First-principles data

| Crystal | Symmetry | System | Method | Remark | Result | experimental value |
|---|---|---|---|---|---|---|
| infinite-layer LaNiO2 | - | biaxially strained by -2% in the (100) plane | SevenNet-0 (machine-learned potential) | without LO-TO splitting | highest zone-center phonon 484 cm⁻¹ | - |
| BrCl3CsOV | P1 | biaxially strained by +1% in the (100) plane | DFT (r2SCAN) | without LO-TO splitting | highest zone-center phonon 1065 cm⁻¹ | - |
| Mo4N4Zr | I4/m | - | SevenNet-l3i5 (machine-learned potential) | - | lowest optical phonon at the zone centre (negative if imaginary) 46.15 cm⁻¹ | - |
| Al2Co | P4/mmm | - | SevenNet-l3i5 (machine-learned potential) | - | shear modulus (Hill average) 67.95 GPa; Young's modulus (Hill average) 173.0 GPa; highest zone-centre vibration of the computed cell 375.5 cm⁻¹; Poisson's ratio (Hill average) 0.273; longitudinal speed of sound in a polycrystal 7.199 km/s; transverse speed of sound in a polycrystal 4.022 km/s | - |
| Mg2SeTe | P3m1 | biaxially strained by -1.5% in the (0001) plane, cell otherwise fixed | QSGW | - | calculated band gap 3.75 eV | - |
| AlInNi | F-43m | - | MS1 | doubtful | density of states within about 0.4 eV of the Fermi level 0.389 states/eV per atom | - |
| Cd2P3SbSi2 | C2 | - | DFT-LDA | - | calculated smallest direct gap 0.791 eV | - |
| B1 InN | - | uniaxial strain ∥ [110]: +3%, transverse dimensions constant | r2SCAN+SOC | - | calculated smallest direct gap 0.804 eV | unstrained InN (wurtzite, P63mc): band gap = 0.7 eV (298 K, approximate) |
| Au2CuInNi | P3m1 | - | DFT (r2SCAN) | without LO-TO splitting | highest zone-center phonon 205 cm⁻¹ | - |
| CdS3SeZn3 | P3m1 | - | DFT (PBEsol) | - | hole mass (harmonic mean over directions) 0.332 m_e; shear modulus (Hill average) 27.19 GPa; Young's modulus (Hill average) 72.13 GPa; elastic constant C11 105.7 GPa; elastic constant C12 52.63 GPa | - |
| HP1-S2Si | - | uniaxial strain ε = +0.8% along [010] | HSE06+D3 | - | lattice constant a 6.351 Å; lattice constant b 7.958 Å; lattice constant c 5.845 Å; density 2.131 g/cm³; mean distance to the nearest neighbour 2.123 Å; shortest distance from Si to its first shell of neighbours 2.121 Å | unstrained S2Si (orthorhombic, Ibam): density = 2.04 g/cm³ |
| AsCdScSe | R3m | - | DFT (r2SCAN) | - | lowest optical phonon at the zone centre (negative if imaginary) 38.71 cm⁻¹; mean electronic relative permittivity 7.094; long-wavelength refractive index (mean over directions) 2.663; birefringence (extraordinary less ordinary index) 0.133 | - |
| Cu2MgO6W | R3 | - | DFT (PBEsol) | - | magnetic moment 0.20 μB per atom | - |
| YTiO | P4/nmm | - | MACE-MPA-0 (machine-learned potential) | - | shear modulus (Hill average) 54.97 GPa; Young's modulus (Hill average) 142.2 GPa; elastic constant C11 196.9 GPa; elastic constant C12 108.6 GPa; elastic constant C13 68.77 GPa; elastic constant C33 160.8 GPa | - |
| IrNb2V | Ama2 | - | PET-MAD-S 1.6 (machine-learned potential) | - | formation energy -0.44 eV per atom | - |
| Pd2W | Immm | - | HSEsol | - | bulk modulus 289 GPa | - |
| AlPt5Sn | P4/mmm | - | r2SCAN+SOC | - | calculated band gap 0.00 eV | - |
| RhSi2V2 | P4/mbm | - | DFT (PBEsol) | - | lowest optical phonon at the zone centre (negative if imaginary) 122.3 cm⁻¹; resistivity from phonons at 300 K (in the basal plane) 66.79 μΩ cm; resistivity from phonons at 300 K (along c) 69.37 μΩ cm; electron-phonon coupling constant λ 0.356; electrons' mean free path at 300 K 3.127 nm | - |
| Cd4HgSSe4 | R3m | biaxially strained by -0.8% in the (0001) plane | hybrid DFT (HSE06) | - | lattice constant a 4.278 Å; lattice constant c 53.18 Å; density 5.899 g/cm³; mean distance to the nearest neighbour 2.620 Å; shortest distance from Cd to its first shell of neighbours 2.550 Å; longest distance from Cd to its first shell of neighbours 2.661 Å | - |
| Hf2NZr | Cmmm | uniaxial strain ε = +2.4% along [010] | rMS-RPBEl | - | volume 17.8 Å³ per atom | - |
| CuInS2 | P3m1 | - | DFT-LDA | - | formation energy -0.52 eV per atom | CuInS2 (I-42d): formation enthalpy = -222 kJ/mol (give or take 0.034, from 902 to 1,110 K, by Knudsen-cell mass spectrometry) |
| AuF6Na | R-3 | - | DFT (r2SCAN) | - | volume 13.0 Å³ per atom | - |
| As2Ga5P2Sb | I-4m2 | - | PET-OMAD-S (machine-learned potential) | - | elastic constant C44 47.76 GPa; Poisson's ratio (Hill average) 0.263; Vickers hardness (empirical estimate) 5.597 GPa; longitudinal speed of sound in a polycrystal 4.800 km/s; transverse speed of sound in a polycrystal 2.724 km/s; elastic Debye temperature 318.6 K | - |
| Ge2HfO4 | P4_2/mbc | - | r2SCAN+rVV10 | - | formation energy -2.26 eV per atom | - |